According to GW (G0W0@r2SCAN), AgTlMnTe2 (F222, #22) (pressurized to 1.5 GPa) has a calculated energy gap of 1.35 eV.

In experiments on unstrained GeO2 (rutile, P42/mnm), the band gap is 4.68 eV (10 K, optical absorption). At the DFT-HSE06 level, cristobalite-type GeO2 (P41212, #92) (-1.6% [110] uniaxial strain) shows a calculated energy gap of 5.33 eV.

At the DFT (LDA) level, Fe7Sn7F34 (C2/m, #12) (remark: not the ground state) shows a calculated energy gap of 0.00 eV.

At the r2SCAN+D3(BJ) level, Si2H4O2SSe (Pc, #7) (pressurized to 1 GPa) shows a calculated energy gap of 3.49 eV.

According to DFT-r2SCAN, V2PtNi3 (P4/mmm) has a calculated energy gap of 0.00 eV.

At the GW (G0W0@PBE) level, C8H8N2O2 (C2/c, #15) shows a calculated energy gap of 4.10 eV.

At the PBE0 level, Sr3HfTiO7 (I4mm, #107) (ε_biax = +1.5% in the (110) plane) shows a calculated energy gap of 3.99 eV.

According to DFT-HSE06, Cd5Hg3Se6Te2 (R3m, #160) has a calculated energy gap of 0.17 eV.

When unstrained Hf2Ge (I4/mcm) is measured, the band gap is 0 eV (metallic, no gap). According to DFT-HSE06, Hf2Ge (I4/mcm, #140) (+1.5% axial strain along [001] at fixed cross-section) has a calculated energy gap of 0.00 eV.

At the DFT-HSE06 level, Hf2Zr2RuRh3 (Cm) shows a calculated energy gap of 0.00 eV.

According to vdW-DF2, Sr2PtI (P21/m) has a calculated energy gap of 0.00 eV.

At the r2SCAN+D3(BJ) level, CIF3 (Cmc21, #36) ((010) biaxial strain, ε_∥ = +1.5%, ε_⊥ = 0) shows a calculated energy gap of 3.61 eV.

As measured, CdS (hexagonal (greenockite)) at ambient pressure has a band gap of 2.42 eV (direct). At the WC level, rock-salt CdS (Fm-3m) (at 5 GPa) (remark: doubtful: the gap is so narrow that the bands may be crossed or inverted) shows a calculated energy gap of 0.08 eV.

At the r2SCAN+D3(BJ) level, C14H14B2N2O12Pt (P-1, #2) (pressurized to 1.5 GPa) shows a calculated energy gap of 1.70 eV.

Measurements on N2 (Pa-3) find an optical gap of 8.5 eV (film, 6 K, VUV absorption). At the OFR2 level, alpha-nitrogen (N) shows a calculated energy gap of 7.33 eV.

According to r2SCAN+rVV10, Sn4HgSeTe4 (I4mm, #107) (+4.5% shear, axes [110] and [001]) has a calculated energy gap of 0.00 eV.

According to DD-RSH-CAM, CdI2-type SiS2 (P-3m1) (+2.25% shear strain between [0001] and [1-100]) has a calculated energy gap of 2.45 eV.

At the MVS level, Ni3AuSn2 (P63/mmc, #194) ((0001) biaxial strain, ε_∥ = +1.5%, ε_⊥ = 0) shows a calculated energy gap of 0.00 eV.

At the LDA (VWN) level, Sr2Ni4Mg3Zn3 (P6/mmm) shows a calculated energy gap of 0.00 eV.

According to HSE12s, AgZn5 (P4/mmm, #123) has a calculated energy gap of 0.00 eV.

According to DFT-HSE06, AlSiO3 (P-31m, #162) ((0001) biaxial strain, ε_∥ = +1.5%, ε_⊥ = 0) has a calculated energy gap of 6.71 eV.

According to HISS+SOC, C12H12O4 (C2/m, #12) (pressurized to 4.5 GPa) has a calculated energy gap of 6.46 eV.

According to MGGAC, Be2Si2P3As (Fmm2, #42) (P1 ordering, 67% unlike pairs) has a calculated energy gap of 1.55 eV.

Experimentally, Xe (solid) has a band gap of 9.3 eV (at normal density). According to rVV10, Xe (Fm-3m, #225) has a calculated energy gap of 5.73 eV.